{"compound": "Zr₂AlN MAX phase", "system": "neutral vacant Al site (VAl), 32 atoms/cell", "method": "DFT (PBEsol)", "average outward displacement of the defect's nearest neighbors [Å]": -0.016, "largest displacement of a host atom [Å]": 0.068}
{"compound": "SnSi₂O₆", "space_group": "C2", "system": "neutral vacant Sn site (VSn), 36-atom supercell, referenced to the pure elements", "method": "DFT (PBEsol)", "ΔEf [eV]": 12.1}
{"compound": "ordered Sc₀.₇₅In₀.₂₅N", "space_group": "I4/mmm", "system": "neutral Sc-on-In antisite defect (ScIn), 32-atom supercell, referenced to the pure elements", "method": "DFT (PBEsol)", "ΔEf [eV]": -4.8}
{"compound": "Mo2SeTe3", "space_group": "P3m1", "method": "r2SCAN+D3(BJ)", "lattice constant a [Å]": 3.476, "unit-cell parameter c [Å]": 13.82}
{"compound": "BAlAsSb", "space_group": "Cm", "method": "PET-OMat-S (machine-learned potential)", "ΔHf [eV per atom]": 0.2}
{"compound": "MnPBr", "space_group": "Pca2₁", "method": "DFT (LDA)", "remark": "not the ground state", "calculated bandgap energy [eV]": 0.0}
{"compound": "TlBiSe2", "space_group": "R-3m", "system": "(11-20) surface, 10.8 Å film", "method": "HSE03", "calculated minimum direct energy gap [eV]": 0.603}
{"compound": "romarchite (SnO)", "system": "atomically thin sheet, 3L", "method": "PBE+D3(BJ)", "electron affinity (EA) [eV]": 3.8, "expt.": "SnO (P4/nmm): electron affinity = 3.8 eV (printed film about 4 nm thick, UPS)"}
{"compound": "ordered Sn₀.₂Si₀.₈C", "space_group": "R3m", "system": "Ge atom occupying a Sn lattice site (GeSn), 1/4 substitution", "method": "DFT (PBE)", "remark": "doubtful", "substitution energy [eV]": -1.8}
{"compound": "AgGaBr4", "space_group": "C2/m", "method": "PET-OMat-S+D3(BJ) (machine-learned potential)", "ΔHf [eV per atom]": -0.8}
{"compound": "WSiC₂", "space_group": "R3m", "method": "DFT (r2SCAN)", "lattice constant a [Å]": 3.099, "unit-cell parameter c [Å]": 16.76}
{"compound": "WS₂", "space_group": "P6₃/mmc", "system": "atomically thin sheet, 2L", "method": "DFT (PBE)", "calculated bandgap energy [eV]": 1.4, "expt.": "WS2 (monolayer, P63/mmc): optical gap = 1.96 eV (monolayer, 300 K, photoluminescence)"}